Simulation summary

r2SCAN and r2SCAN+rVV10 predicts that trigonal Nb3SBr7 (P3m1, trigonal) has a high-frequency relative permittivity of 6.28, a phonon contribution to the static permittivity of 1.72, a refractive index of 2.51, an optical birefringence of 0.422, a sub-bandgap reflectance of 0.184 and an αel of 42.2 Å³ per formula unit.

hybrid DFT (HSE06) gives rhombohedral Bi6MnTe10 (R-3m, rhombohedral) a high-frequency relative permittivity of 20.8, a refractive index of 4.57, an optical birefringence of 0.798, a sub-bandgap reflectance of 0.410 and an αel of 119 Å³ per formula unit.

hybrid DFT (HSE06) gives rhombohedral RbSn2(AsO4)3 (R-3c, rhombohedral) a high-frequency relative permittivity of 2.85, a refractive index of 1.69, an optical birefringence of 0.024, a sub-bandgap reflectance of 0.065 and an αel of 25.2 Å³ per formula unit.

hybrid DFT (HSE06) predicts that tetragonal PtGaTaO6 (P4_2nm, tetragonal) has a high-frequency relative permittivity of 5.42, a refractive index of 2.33, an optical birefringence of 0.176, a sub-bandgap reflectance of 0.159 and an αel of 13.9 Å³ per formula unit.

r2SCAN+U and HSE06 gives trigonal Sr3Mn2TiO9 (P-3m1, trigonal) a high-frequency relative permittivity of 6.13, a phonon contribution to the static permittivity of 47.6, a refractive index of 2.48, an optical birefringence of 0.001, a sub-bandgap reflectance of 0.180 and an αel of 25.5 Å³ per formula unit.

hybrid DFT (HSE06) predicts that orthorhombic NbVO5 (Pnma, orthorhombic) has a high-frequency relative permittivity of 4.38, a refractive index of 2.09, an optical birefringence of 0.037, a sub-bandgap reflectance of 0.125 and an αel of 14.6 Å³ per formula unit.

hybrid DFT (HSE06) gives BaVS3 (Cc) a high-frequency relative permittivity of 6.50, a refractive index of 2.55, an optical birefringence of 0.366, a sub-bandgap reflectance of 0.190 and an αel of 18.3 Å³ per formula unit.

r2SCAN and r2SCAN+rVV10 predicts that rhombohedral Bi2Te3 (R-3m) has a high-frequency relative permittivity of 24.2, a phonon contribution to the static permittivity of 49.9, a refractive index of 4.92, an optical birefringence of 0.997, a sub-bandgap reflectance of 0.439 and an αel of 37.1 Å³ per formula unit. Measurements on it find an electronic permittivity of 85 (single crystal, in the basal plane, infrared optics) and a refractive index of 9.2.

hybrid DFT (HSE06) predicts that Th(SO4)(TeO3) (P21/c) has a high-frequency relative permittivity of 3.46, a refractive index of 1.86, an optical birefringence of 0.125, a sub-bandgap reflectance of 0.090 and an αel of 14.7 Å³ per formula unit.

hybrid DFT (HSE06) gives K6Si2O7 (P21/c) a high-frequency relative permittivity of 2.38, a refractive index of 1.54, an optical birefringence of 0.005, a sub-bandgap reflectance of 0.045 and an αel of 19.1 Å³ per formula unit.

DFT (r2SCAN) gives Mg2NF (I41/amd) a high-frequency relative permittivity of 3.43, a phonon contribution to the static permittivity of 6.76, a refractive index of 1.85, an optical birefringence of 0.056, a sub-bandgap reflectance of 0.089 and an αel of 4.68 Å³ per formula unit.

hybrid DFT (HSE06) predicts that tetragonal Sr4Fe3MoO12 (P4/mmm, tetragonal) has a high-frequency relative permittivity of 6.77, a refractive index of 2.60, an optical birefringence of 0.373, a sub-bandgap reflectance of 0.198 and an αel of 37.9 Å³ per formula unit.